First-principles data

## TlYTeSe (space group #186)
r2SCAN+rVV10 results
net magnetic moment μ: 0.00 μB/atom

## Hf15N16 (space group #229)
r2SCAN+rVV10 results
elongation of the Wulff shape: 1
equilibrium morphology flatness: 1
average surface energy of the equilibrium crystal shape: 1.95 J m⁻²
E_form (5 nm NP): -1.764 eV/atom

## Ir2Ga (space group Pnma)
r²SCAN results
ρ_calc: 17.85 g cm⁻³
decomposition energy (negative if stable): 80 meV atom⁻¹
cohesive energy: 5.91 eV/atom
total DOS at the Fermi energy: 0.67 per eV per atom

## Nb10ZnAl4 (space group #87)
r²SCAN results
heat of formation: -0.16 eV/atom

## LaMgSiO4F (space group C2/c)
r2SCAN+rVV10 results
ρ_calc: 4.73 g cm⁻³
cohesive energy: 6.46 eV/atom

## AgPbRu2O7 (space group Imma)
r²SCAN results
ρ_calc: 7.90 g cm⁻³
decomposition energy (negative if stable): -19 meV atom⁻¹
cohesive energy: 4.48 eV/atom
total DOS at the Fermi energy: 0.37 per eV per atom

## Li2NdAgOTeS (space group #59)
HSE06 results
remark: 4f levels left out
theoretical band gap Eg: 2.59 eV

## Rb8Zn4Ge4O15(O2) (space group #4)
derived from HSE06, and from the study of self-trapping (r2SCAN, with the carrier's self-interaction removed), with any spin-orbit correction results
theoretical bandgap with any SOC correction, minus the depth of the hole polaron level: 1.69 eV

## CsTa6Si6N15 (space group P-62m)
r²SCAN results
modulus of rigidity (G): 57 GPa
elastic modulus: 149 GPa

## Eu4ZrN4 (space group C2/c)
r²SCAN results
cell volume per atom: 17.3 Å³/atom

## TiV4MnRu2(203) (space group #123)
r²SCAN results
surface formation energy: 2.90 J m⁻²

## Y2ZnSe4 (space group P63mc)
r2SCAN+rVV10 results
cell volume per atom: 26.8 Å³/atom

## Cd5SeS4 (space group #160)
HSE06+D3 results
theoretical minimum vertical gap between the valence and conduction bands: 1.77 eV
theoretical energy gap including spin-orbit interaction: 1.64 eV
ρ_calc: 5.08 g cm⁻³
decomposition energy (negative if stable): 6 meV atom⁻¹

## MgAg2 (space group #164), non-spin-polarized
r²SCAN results
cell volume per atom: 18.0 Å³/atom

## Ba2PdPt (space group #164)
r²SCAN results
heat of formation: -0.75 eV/atom

## rhombohedral barium titanium oxide
r²SCAN results
cell volume per atom: 13.0 Å³/atom
lab value: volume 12.85 Å³/atom (diffraction)

## V7Te10 (space group #12)
r2SCAN+rVV10 results
ρ_calc: 6.60 g cm⁻³
decomposition energy (negative if stable): 38 meV atom⁻¹
cohesive energy: 4.05 eV/atom
total DOS at the Fermi energy: 0.48 per eV per atom

## PbCdTeO6 (space group P312)
r2SCAN+rVV10 results
ρ_calc: 7.55 g cm⁻³
decomposition energy (negative if stable): 27 meV atom⁻¹
cohesive energy: 3.83 eV/atom

## Nb6Hg2Zn (space group #139)
PBEsol results
modulus of rigidity (G): 51 GPa
elastic modulus: 137 GPa

## (CO2)2(SO3) (space group #5)
r2SCAN+rVV10 results
cell volume per atom: 14.0 Å³/atom

## SrPt3Al2 (space group #191)
r²SCAN results
cell volume per atom: 18.2 Å³/atom
lab value: volume 18.02 Å³/atom (293 K, diffraction)

## Ca2YAgTe4 (space group #139), neutral vacant tellurium site
r2SCAN+rVV10 results
change in total supercell magnetisation on introducing a vacancy: 0.00 μB

## Mg16Zn16Te31S(111) (space group #35)
r²SCAN results
surface formation energy: 0.34 J m⁻²

## NiPt2S6 (space group P-31m)
HSE06 results
theoretical band gap Eg: 0.55 eV

## BaLu2O4 (space group #62)
r²SCAN results
heat of formation: -3.58 eV/atom

## cotunnite strontium difluoride
r²SCAN results
cell volume per atom: 14.7 Å³/atom
lab value: SrF2 (Fm-3m): volume 16.26 Å³/atom (diffraction)

## scheelite-type HfSiO4 (space group I41/a), interstitial Cu
r2SCAN, against HSE06's band edges results
defect donor level below the conduction band edge: 1.04 eV
energy of the defect's acceptor level (E_VBM = 0): 5.76 eV
depth ΔE of the deepest defect level from the closer of Ec and Ev: 2.36 eV

## NaTaSe2 (space group #160)
G0W0 with spin-orbit coupling results
theoretical band gap Eg: 0.93 eV

## ZnH(OH) (space group P21)
DD-r2SCANH with spin-orbit coupling results
theoretical band gap Eg: 6.68 eV

## Co2GeSe(110) (space group #26)
r²SCAN results
remark: on (110), nearest to Co
kinetic barrier to dissociative adsorption of H2 gas with the r2SCAN meta-GGA: 0.13 eV

## Ca3C18F2 (space group #189)
a learned potential, on slabs that it relaxed and DFT didn't results
average surface energy of the equilibrium crystal shape from slabs relaxed with a machine-learned potential rather than DFT: 0.65 J m⁻²
fractional contribution of the dominant facet family to the Wulff surface area, using MLFF-relaxed rather than DFT-relaxed slabs: 39 %
equilibrium morphology flatness from MLFF-optimised slabs without DFT re-optimisation: 5.05
elongation of the Wulff construction from slabs optimized with a machine learning interatomic potential but not with DFT: 1
Wulff shape sphericity (MLIP-relaxed slabs, no DFT relaxation): 0.61

## Sc4Ta2B6N3 (space group #164)
r²SCAN results
cell volume per atom: 10.2 Å³/atom